{"compound": "FeNi3S4", "space_group": "P-43m", "system": "+1% biaxial strain in the (001) plane", "method": "DFT-PBEsol", "volume [Å³ per atom]": 16.2}
{"compound": "Rh4Fe", "space_group": "R-3m", "system": "under 12 GPa pressure", "method": "DFT-r2SCAN", "remark": "doubtful", "volume [Å³ per atom]": 13.0}
{"compound": "Si3C2Sn", "space_group": "P3m1", "system": "under biaxial strain of +0.75% in the (0001) plane", "method": "r²SCAN+D3(BJ)-ATM+SOC", "volume [Å³ per atom]": 15.3}
{"compound": "orthorhombic LaInO3", "space_group": "Pnma", "method": "PET-OMat-S (machine-learned potential)", "volume [Å³ per atom]": 14.5, "experiment": "volume = 13.97 Å³/atom (295 K, diffraction)"}
{"compound": "MnCo3", "space_group": "P4/mmm", "method": "MACE-MPA-0 (machine-learned potential)", "volume [Å³ per atom]": 11.6}
{"compound": "Sn2Zn2TeSSe2", "space_group": "P3m1", "method": "r²SCAN+rVV10", "volume [Å³ per atom]": 27.7}
{"compound": "CsTlIn2ICl3", "space_group": "P1", "system": "P1 ordering, 45% unlike pairs", "method": "DFT-PBEsol", "volume [Å³ per atom]": 34.3}
{"compound": "LiCu2F6", "space_group": "P321", "method": "SevenNet-0 (machine-learned potential)", "volume [Å³ per atom]": 10.9}